Calculations on a (001) slab of fcc iron (7.0 Å thick film) with PBEsol (remark: not the ground state) yield a density of states at the Fermi energy of 0.967 states/eV per atom, a spin polarization near the Fermi level of -30.52 % and a largest atomic spin magnetic moment of 2.707 μ_B. Calculations on a (112̄0) slab of magnesium zinc oxide (MgZn₂O₃) [P3m1, No. 156] (4.8 Å thick film) with PBEsol yield an average nearest-neighbor distance ⟨dNN⟩ of 1.888 Å, a vertical distance between the film's topmost and bottommost nuclei of 3.288 Å and a minimum interatomic distance of 1.844 Å. With PBE+D3(BJ), we obtain for neutral Bi_Sb in a sheet of BiSbTe₃ (20-atom cell, chemical potentials of the pure elements) (remark: doubtful: it includes the strain energy of another functional's geometry) a formation energy of -0.29 eV. Calculations on an ultrathin sheet of 3R-tungsten disulfide [R3m, No. 160] (3-layer-thick film) with HSE06@PBE yield a theoretical Eg of 1.64 eV. Experiment gives WS2 (R3m) an optical gap of 1.95 eV (film, 1 layer, 295 K, micro-photoluminescence peak). With PBE+D3(BJ), we obtain for neutral Va_B in zinc-blende boron arsenide (32-atom supercell) (remark: doubtful: the moment doesn't fit the electron count, so bands are partly filled on this k-mesh) a theoretical largest eigenvalue gap in the neighborhood of the Fermi level of 0.602 eV and a theoretical highest occupied to lowest unoccupied eigenvalue gap of 0.000 eV. Experiment gives undoped BAs (F-43m) a band gap of 1.8 eV (approximate value). With LDA, we obtain for a sheet of ZnCl2 [R-3m] (2 layers) an ionization energy of 7.97 eV. Calculations on the (100) surface of Ni2Cu5 [C2/m] (8.2 Å film) with r²SCAN yield an electronic density of states near the Fermi level (within about 0.2 eV) of 0.629 states/eV per atom. Calculations on a (100)-oriented film of Pd₃In intermetallic (~8 Å thick ({110} of the parent tetragonal lattice), outermost In replaced by Tl) with PBEsol yield a WF of 4.70 eV. Calculations on a (112̄0) slab of Cu₂AsBr [P3m1, No. 156] (3.5 Å thick film) with PBEsol yield an average nearest-neighbor distance ⟨dNN⟩ of 2.261 Å, a vertical distance between the film's topmost and bottommost nuclei of 2.665 Å and a minimum interatomic distance of 2.226 Å. With LDA, we obtain for AlGaInBN₄ [Pm, No. 6] (remark: doubtful: it includes the strain energy of another functional's geometry) a ΔEf of -0.76 eV atom⁻¹. Calculations on Mn_Pt (site 1 of 2) in Pt₃Fe intermetallic [P4/mmm, No. 123] (1 out of 24) with PBE yield a lattice parameter a of 3.915 Å, a cell length c of 3.878 Å, a mean distance between the dopant and its 12 nearest neighbours of 2.738 Å and an atomic volume change ΔΩ/Ω0 of -0.335 %. Calculations on niobium tungsten selenide (NbWSe₄) [Pmmn, No. 59] with LDA (remark: doubtful: it includes the strain energy of another functional's geometry) yield a ΔEf of -0.74 eV atom⁻¹. Calculations on a (101̄0) slab of ruthenium (9.4 Å thick film) with PET-MAD-S 1.6 (machine-learned potential) yield a surface formation energy of 3.03 J/m2. With PET-OMAD-S (machine-learned potential), we obtain for neutral Va_Ta in ordered Ta₀.₅Nb₀.₅C [P4/mmm, No. 123] (32-atom cell, chemical potentials of the pure elements) a formation energy of 4.53 eV. With PBE, we obtain for Ta_Zr (site 1 of 2) in hafnium zirconium titanium nitride (HfZr₂TiN₄) [R3m, No. 160] (with 25% tantalum) an electronic density of states near the Fermi level (within about 0.4 eV) of 0.372 states/eV per atom. Calculations on neutral Va_C in ordered Hf₀.₅Zr₀.₅C [R3̄m, No. 166] (28-atom supercell) with PBE yield an electronic density of states near the Fermi level (within about 0.4 eV) of 0.193 states/eV per atom. Calculations on a (110) slab of cesium potassium tin chloride (CsKSnCl₆) [F4̄3m, No. 216] (14.9 Å thick film) with PBE+D3(BJ) (remark: doubtful: it includes the strain energy of another functional's geometry) yield a surface formation energy of 0.18 J/m2. Calculations on FeCo2 [P-6m2] with r²SCAN yield a theoretical Eg of 0.00 eV. Calculations on neutral Va_Nb in yttrium niobate [P2₁, No. 4] (24-atom cell, chemical potentials of the pure elements) with r²SCAN yield a formation energy of 15.05 eV. With PBEsol, we obtain for the (11-20) surface of Pb2SSe [R-3m] (6.5 Å film) a WF of 4.40 eV. Calculations on C substituting for As in CuAu-ordered GaAlAs2 [P-4m2] (1 in 16) with LDA yield a lattice parameter a of 3.919 Å, a cell length c of 5.541 Å, a mean distance between the dopant and its 4 nearest neighbours of 1.990 Å and an atomic volume change ΔΩ/Ω0 of -3.945 %. With PW91, we obtain for magnesium oxide a B0 of 152 GPa. Measurements on it find a bulk modulus of 160 GPa (cubic). Calculations on a (112̄0) slab of ZnCdSeTe [R3m, No. 160] (8.4 Å thick film) with PBE (remark: doubtful: it includes the strain energy of another functional's geometry) yield a surface formation energy of 0.07 J/m2. Calculations on gallium aluminum indium oxide (Ga₄Al₃InO₁₂) [R3, No. 146] with LDA (remark: doubtful) yield a harmonic mean of the directional hole effective masses of 2.352 m_e. With MS2, we obtain for LaGa2 [P6/mmm] an electronic density of states near the Fermi level (within about 0.2 eV) of 0.520 states/eV per atom and a mean carrier speed at the Fermi energy of 4.874 10⁵ m/s. With HSE06@PBE, we obtain for a (001) slab of potassium sodium gold oxide (KNa₂AuO₂) [Pnnm, No. 58] (5.9 Å thick film) a conduction band minimum below the vacuum level of 2.07 eV. With PBEsol, we obtain for neutral Pbᵢ in KPb₂ intermetallic [Fd3̄m, No. 227] (K-rich limit, 24-atom supercell) (remark: doubtful) a formation energy of 1.86 eV. Calculations on a (100) slab of tetragonal zirconia (9.1 Å thick film) with CHGNet 0.3.0 (machine-learned potential) yield a surface formation energy of 1.04 J/m2. Experimentally, ZrO2 (tetragonal, P42/nmc) has a mean surface energy of 0.9 J/m² (nanostructure, surface enthalpy, nanocrystalline samples, area from XRD crystallite size, oxide melt solution calorimetry). Calculations on a (001) slab of MnP-type zirconium monotelluride (3.5 Å thick film) with PBEsol yield an electronic density of states near the Fermi level (within about 0.2 eV) of 1.809 states/eV per atom. With LDA, we obtain for SnCN₂H₅I₂Br [Pm, No. 6] a ΔEf of -0.61 eV atom⁻¹. With PET-OMat-S (machine-learned potential), we obtain for a (010) slab of chromium tantalate [Cmmm, No. 65] (13.1 Å thick film) a surface formation energy of 0.58 J/m2. With LDA, we obtain for a (010) slab of Ga₃AsSb₂ [Imm2, No. 44] (6.4 Å thick film) (remark: doubtful: the gap is so narrow that the bands may be crossed or inverted) a theoretical Eg of 0.07 eV.